First-principles data

AgHgSbSe2 [P21/m] by r2SCAN+rVV10 shifted to the HSE06 gap -> index of refraction along b at a wavelength of 589 nm 3.10, principal refractive index at 589 nm (axis inclined 44° to c) 3.34, index of refraction at 589 nm along a principal axis tilted 37° from a 3.80
magnesium titanium selenide (MgTi4Se8) [C2/m, No. 12] by r2SCAN -> bulk modulus B 42.8 GPa
potassium thorium sulfide (K2ThS3) [C2/m, No. 12] by r2SCAN+rVV10 -> V_zz at the Th nucleus 6.28 ×10²¹ V/m², η of the EFG at Th 0.26, magnitude of C_Q(Th) 472 MHz, highest NQR transition frequency for Th 140 MHz
La-Pd-In compound LaPd5In2 [Immm, No. 71] by r2SCAN -> lightness (L*) 77, a* -1, b* value 2, metric chroma C*_ab 2
BeCaTeO5 [C2/c, No. 15] by r2SCAN shifted to the HSE06 gap -> principal refractive index at 589 nm (axis inclined 10° to c) 1.80, index of refraction along b at a wavelength of 589 nm 1.86, index of refraction at 589 nm along a principal axis tilted 35° from a 1.86
C22H32NiO4P2S4 [P-1] by r2SCAN+rVV10 -> band gap pressure coefficient 34.8 meV/GPa, computed band gap volume deformation potential -0.31 eV, computed logarithmic volume derivative of the minimum direct bandgap -0.29 eV, bulk modulus B 8.8 GPa
Zr4Ga5Al [P4/m] by r2SCAN -> reflectance at a wavelength of 450 nm 50 %, reflectance at a wavelength of 550 nm 52 %, reflectance at a wavelength of 633 nm 52 %, reflectance at a wavelength of 650 nm 52 %
TaNb14Mo [P4/mmm] by r2SCAN -> shear modulus of elasticity 21.3 GPa, E 61.6 GPa, Poisson's ratio 0.44, mass density 9.17 g cm⁻³, bulk modulus B 181 GPa, universal elastic anisotropy index 5.6
silver indium hafnium telluride (AgInHfTe3) [Cmcm, No. 63] by r2SCAN+rVV10 -> V_zz at the Ag nucleus 2.06 ×10²¹ V/m², η of the EFG at Ag 0.63, V_zz at the In nucleus 1.77 ×10²¹ V/m², η of the EFG at In 0.51, magnitude of C_Q(In) 33.0 MHz, highest NQR transition frequency for In 5.39 MHz
Y-Al compound YAl11 [I4_1/amd, No. 141] by r2SCAN -> average Bader charge of Y 1.64 e, average Bader charge of Al -0.15 e
PbYCuSe3 [Cmcm] by r2SCAN + SOC -> valence-band spin-splitting energy 0.00 meV, spin-splitting parameter α of the valence band 0.00 eV Å, SOC-induced conduction-band spin splitting 0.00 meV, spin-splitting parameter α of the conduction band 0.00 eV Å
Sr-Cu-Bi compound SrCuBi [P-6m2, No. 187] by HSE06 -> computed band-gap energy 0.00 eV
lithium barium arsenide (LiBa2As2) [C2/m, No. 12] by r2SCAN+rVV10 shifted to the HSE06 gap -> principal refractive index at 589 nm (axis inclined 42° to c) 3.51, index of refraction along b at a wavelength of 589 nm 3.50, index of refraction at 589 nm along a principal axis tilted 22° from a 4.41
Al2Si2O9H4 [Cc, No. 9] by r2SCAN+rVV10 -> density-of-states mass m_d* for holes 17 m_e, effective density of states at the valence band edge at 300 K 1.8e+21 cm⁻³, energy separation between the two highest valence bands 0.00 eV
YLaTeO6 [P-31c, No. 163] by r2SCAN + SOC -> valence-band spin-splitting energy 0.00 meV, spin-splitting parameter α of the valence band 0.00 eV Å, SOC-induced conduction-band spin splitting 0.00 meV, spin-splitting parameter α of the conduction band 0.00 eV Å
Al2CaSrSi2N6 [P1, No. 1] by r2SCAN -> C44 102 GPa, C55 97.2 GPa, C66 99.2 GPa, C14 21.5 GPa, C15 3.3 GPa, C16 2.0 GPa
Zr-Pt-Cu compound ZrPt2Cu2 [C2/m, No. 12] by r2SCAN -> ΔH_f -0.62 eV atom⁻¹
calcium ruthenium hydride (Ca2RuH6) [Fm-3m, No. 225] by r2SCAN -> shear modulus of elasticity 44.9 GPa, E 108 GPa, Poisson's ratio 0.20, mass density 3.35 g cm⁻³, bulk modulus B 61.1 GPa, universal elastic anisotropy index 0.09; vs experiment: density = 3.32 g/cm³ (fluorite-type metal lattice)
tungsten manganese boride (WMn2B4) [Immm, No. 71] by r2SCAN (remark: metallic, and in good metals electrons carry most of the heat) -> κ_e at 300 K (Wiedemann–Franz, PBEsol) 61 W/(m·K), Pugh ratio (K/G) 1.30, P-wave velocity V_P 7.69 km s⁻¹, speed of sound (transverse waves) 4.74 km s⁻¹, average sound velocity 5.23 km s⁻¹, Debye temperature T_D 761 K, minimum lattice thermal conductivity 2.3 W/(m·K)
Fe-Cu-Al compound FeCu2Al3 [P4/mmm, No. 123] by r2SCAN -> shear modulus of elasticity 90.3 GPa, E 222 GPa, Poisson's ratio 0.23, mass density 5.86 g cm⁻³, bulk modulus B 135 GPa, universal elastic anisotropy index 0.83
silver copper oxide (AgCuO2) [C2/m, No. 12] by HSE06 -> computed band-gap energy 0.89 eV
Cu2EuBaSe2F2 [P4mm, No. 99] by r2SCAN -> net magnetization 0.54 T
MgNi2Fe3SbP6O24 [P1, No. 1] by r2SCAN+U -> abs(m_spin) on Ni (SOC) 1.74 μB, total spin magnetization with SOC 1.00 μB per formula unit
Ta9O25As [I-4, No. 82] by r2SCAN -> NN As–O separation 1.68 Å, NN Ta–O separation 1.82 Å
PaAsTe [I4/mmm] by HSE06 -> largest absolute integrated magnetization in any Pa atomic sphere 0.81 μB
CuAuTe4 [P2/c] by r2SCAN+rVV10 -> Cu 3d electron count per atom (filled states) 9.7, occupied Cu 3d band center relative to the Fermi level -2.70 eV, Au 5d electron count per atom (filled states) 9.5, occupied Au 5d band center relative to the Fermi level -5.05 eV, Te 5s electron count per atom (filled states) 1.9, occupied Te 5s band center relative to the Fermi level -11.64 eV
ScMnB4 [P6/mmm] by r2SCAN -> ħω_p (intraband, unscreened) 4.77 eV, smallest eigenvalue of the unscreened plasma frequency tensor 4.37 eV, energy of the lowest plasmon mode 21.98 eV, total solar absorptance of an opaque surface 47 %, T_vis of a 10 nm film 28 %, width of the hyperbolic region 0.00 eV
barium cobalt oxide (BaCoO3) [Cmcm, No. 63] by HSE06 -> largest absolute integrated magnetization in any Co atomic sphere 2.07 μB, largest absolute integrated magnetization in any O atomic sphere 0.47 μB; vs experiment: BaCoO3 (P63/mmc): ordered moment = 0.53 μB (for Co, by neutron diffraction, on a powder)
beryllium platinum fluoride (BePtF6) [R-3, No. 148] by r2SCAN shifted to the HSE06 gap -> n_o(589 nm) 1.78, index of refraction for c-polarized light (589 nm) 1.80
GdHS [P6_3/mmc, No. 194] by r2SCAN -> energy above the convex hull 0.0 meV/atom, cohesive energy (E_coh) 4.85 eV atom⁻¹, mass density 6.72 g cm⁻³
CoB2O4 [C2/c] by r2SCAN+U -> highest spin moment in any atom-centred sphere 2.62 μB
Rh-Sn compound Rh2Sn5 [C2/c, No. 15] by r2SCAN -> NN Rh–Sn separation 2.66 Å